Calculated properties

| compound | space group | case | experiment | functional | remark | result |
|---|---|---|---|---|---|---|
| Ti₆SeO₅ | P6̄2m, No. 189 | - | - | GGA-PBEsol | - | bulk modulus B_0 217 GPa |
| AlTa₃C₂ MAX phase | - | +1.5% uniaxial strain along [0001] | - | GGA-PBEsol | - | density of states within about 0.4 eV of the Fermi energy 0.184 states/eV per atom; ΔE vs. the undeformed cell 2.959 meV per atom; uniaxial stress (+ tensile, − compressive) 4.893 GPa |
| copper nitride | Pm3̄m, No. 221 | - | Cu3N (cubic anti-ReO3, Pm-3m): highest zone-centre phonon 629.1 cm⁻¹ (film, FTIR reflectivity and transmissivity) | rev-vdW-DF2 | without LO-TO splitting | highest-frequency Γ mode without LO–TO splitting 648 cm⁻¹ |
| Ca3AlO | Pm-3m | - | - | HSE | without LO-TO splitting | highest-frequency Γ mode without LO–TO splitting 282 cm⁻¹ |
| WMo₃O₁₂ | Pm, No. 6 | - | - | HSE | - | average volume per atom 14.0 Å^3/atom |
| W₃C₂ | R3̄c, No. 167 | - | - | r²SCAN | - | formation energy 0.05 eV per atom |
| Co5Al4Pb | P4/mmm | - | - | GGA-PBEsol | without LO-TO splitting | highest-frequency Γ mode without LO–TO splitting 411 cm⁻¹ |
| Hf2Mn3Ir | R-3m | - | - | r²SCAN | not the ground state | formation energy -0.48 eV per atom |